CrBr3 (space group R-3) / r²SCAN+U+rVV10 / volume: 27 Å³/atom; vs observed: volume 25.74 Å³/atom (diffraction)